Q: What does PBEsol give for AlB2-type MgB2 (space group P6/mmm) (-2.4% biaxial strain in the (11-20) plane, other dimensions held)?
A: The DOS within ~0.2 eV of EF is 0.227 states/eV per atom, the average vF is 8.592 10⁵ m/s, the orientationally averaged unscreened plasma frequency is 7.370 eV, the ⟨ρλ⟩ (orientational average) is 8.482 10⁻¹⁶ Ω m², the strain energy is 13.88 meV atom⁻¹ and the average in-plane normal stress (+ tensile, − compressive) is -10.42 GPa.
In experiments on unstrained MgB2 (P6/mmm), the plasma energy is 6.3 eV (in the basal plane, 295 K, ellipsometry and reflectivity).